We ran HSE06+D3 on C22H24S2 in P-1 (under an applied pressure of 3 GPa) and found that its volume is 7.9 Å³ per atom. Experimentally, C22H24S2 (P-1) at ambient pressure has a volume of 9.79 Å³/atom (300 K, diffraction).